Computed values

CHGNet 0.3.0 (machine-learned potential) run on CoTi3 in Immm, #71 (remark: without LO-TO splitting) finished: highest optical phonon frequency at Γ = 187 cm⁻¹
DFT (LDA) run on rhombohedral Sb2Te3 in R-3m (remark: without LO-TO splitting) finished: highest optical phonon frequency at Γ = 167 cm⁻¹; vs lab value: highest zone-centre phonon 165 cm⁻¹ (rhombohedral, Raman spectroscopy)
DFT (r2SCAN) run on A15 V3As in Pm-3n (remark: without LO-TO splitting) finished: highest optical phonon frequency at Γ = 294 cm⁻¹
DFT (r2SCAN) run on AlFeMnW in F-43m, #216 (remark: without LO-TO splitting) finished: highest optical phonon frequency at Γ = 364 cm⁻¹
PET-MAD-S 1.6+D3(BJ) (machine-learned potential) run on Br2ClGa in P1, #1, with the lattice vectors of InClBr2 (remark: without LO-TO splitting) finished: highest optical phonon frequency at Γ = 266 cm⁻¹
PET-OMat-S+D3(BJ) (machine-learned potential) run on ordered Mg0.25Hg0.125Zn0.625Te in P3m1, #156 (remark: without LO-TO splitting) finished: highest optical phonon frequency at Γ = 290 cm⁻¹
SevenNet-l3i5 (machine-learned potential) run on Pb4S3Se2Sn in Imm2, #44, biaxially strained by -2% in the (100) plane (remark: without LO-TO splitting) finished: highest optical phonon frequency at Γ = 206 cm⁻¹
MACE-MPA-0+D3(BJ) (machine-learned potential) run on HfZr2Se3S3 in P1 (remark: without LO-TO splitting) finished: highest optical phonon frequency at Γ = 301 cm⁻¹
hybrid DFT (HSE06) run on Au3Y4Zn in P4/mmm, #123 (remark: without LO-TO splitting) finished: highest optical phonon frequency at Γ = 175 cm⁻¹
hybrid DFT (HSE06) run on CaLaPt in Cmcm, #63 (remark: without LO-TO splitting) finished: highest optical phonon frequency at Γ = 173 cm⁻¹
SevenNet-0 (machine-learned potential) run on Ba2F2MgTe2 in P-4m2, #115 (remark: without LO-TO splitting) finished: highest optical phonon frequency at Γ = 277 cm⁻¹
HSE03 run on RhNi2Al3 in P-3m1 (remark: without LO-TO splitting) finished: highest optical phonon frequency at Γ = 346 cm⁻¹
DFT (r2SCAN) run on hcp Co in P63/mmc, +2% uniaxial strain along [1-100] (remark: doubtful: the result may have an error that comes from the set-up or the analysis; without LO-TO splitting) finished: highest optical phonon frequency at Γ = 136 cm⁻¹
PET-OMAD-S (machine-learned potential) run on BaPdSi2Sn in I4mm, #107 (remark: without LO-TO splitting) finished: highest optical phonon frequency at Γ = 278 cm⁻¹
DFT (LDA) run on CdPb3S4 in C2/m, #12 (remark: without LO-TO splitting) finished: highest optical phonon frequency at Γ = 247 cm⁻¹
DFT (PBEsol) run on chalcopyrite silver aluminium selenide (remark: without LO-TO splitting) finished: highest optical phonon frequency at Γ = 352 cm⁻¹
DFT (LDA) run on CF2Sc2 in P-3m1, #164 (remark: without LO-TO splitting) finished: highest optical phonon frequency at Γ = 663 cm⁻¹
hybrid DFT (HSE06) run on Br6HgLaNa in P312, #149, pressurized to 1 GPa (remark: without LO-TO splitting) finished: highest optical phonon frequency at Γ = 165 cm⁻¹
PET-OMAD-S (machine-learned potential) run on defect chalcopyrite cadmium thioaluminate in I-4, #82 (remark: without LO-TO splitting) finished: highest optical phonon frequency at Γ = 441 cm⁻¹; vs lab value: highest zone-centre phonon 446.9 cm⁻¹ (single crystal, Raman scattering at room temperature)
hybrid DFT (HSE06) run on NiV2 in Fmmm, #69, +2% equibiaxial strain in (010), other strain components zero (remark: without LO-TO splitting) finished: highest optical phonon frequency at Γ = 288 cm⁻¹
MACE-MPA-0 (machine-learned potential) run on CaMg2Te3 in Immm (remark: without LO-TO splitting) finished: highest optical phonon frequency at Γ = 186 cm⁻¹
DFT (PBEsol) run on CdMgO3Zn in R3m, #160 (remark: without LO-TO splitting) finished: highest optical phonon frequency at Γ = 570 cm⁻¹
DFT (PBEsol) run on lanthanum indate in P6_3/mmc, #194, ε_[11-20] = -3%, uniaxial (remark: without LO-TO splitting) finished: highest optical phonon frequency at Γ = 615 cm⁻¹
DFT (PBEsol) run on CoLaSn5 in P4/mmm, #123 (remark: without LO-TO splitting) finished: highest optical phonon frequency at Γ = 170 cm⁻¹